Simulation summary

crystal & symmetry & system & theory & average volume per atom [Å^3/atom] & experimental value \\
\hline
CrIr & P-6m2 & - & DFT (r2SCAN) & 13.7 & - \\
trigonal intermetallic HfZn3 & #164 & - & DFT (r2SCAN) & 15.9 & - \\
triclinic Mg2MoSe3 (magnesium molybdenum selenide) & #2 & - & r2SCAN+rVV10 & 20.8 & - \\
monoclinic PAt3O4 & #11 & - & r2SCAN+rVV10 & 25.2 & - \\
trigonal Mg3Rh2Sb4 (magnesium rhodium antimonide) & #164 & - & r2SCAN+rVV10 & 21.9 & - \\
monoclinic AlV2O5 (aluminum vanadium oxide) & #15 & - & r2SCAN+U & 11.5 & - \\
hexagonal YPdSb (yttrium palladium antimonide) & #186 & - & DFT (r2SCAN) & 22.5 & - \\
tetragonal intermetallic Ti5Mn4 & #139 & - & DFT (r2SCAN) & 14.7 & - \\
trigonal Sc2Zr3O4N2I4 & #164 & - & r2SCAN+rVV10 & 18.7 & - \\
YMn2ScO6 & P31m & - & DFT (r2SCAN) & 11.6 & - \\
Ni6CoMn8O23F & P1 & - & DFT (r2SCAN) & 9.2 & - \\
monoclinic ZrO2 (zirconium oxide) & #15 & no spin & DFT (r2SCAN) & 15.3 & ZrO2 (P21/c): volume 11.72 Å³/atom (diffraction) \\